Computed values

## Li3PS4 (I-42m), (100) surface, 8.3 Å film
PBE0@PBE results
theoretical smallest direct gap: 3.978 eV

## monoclinic indium aluminum gallium nitride In3Al2GaN6 (Cm), (010) facet, 14.9 Å thick
PBE0@PBE results
theoretical smallest direct gap: 2.423 eV

## hexagonal MoSTe (P63mc), two-dimensional structure, number of layers: 1
r²SCAN results
theoretical smallest direct gap: 1.595 eV

## stishovite (SiO2) (P42/mnm), (110) surface, 8.9 Å film
HSE06@PBE results
theoretical smallest direct gap: 5.434 eV
experimental value: bulk SiO2 (P42/mnm): optical gap = 8.75 eV (single crystal, 290 K, optical absorption threshold)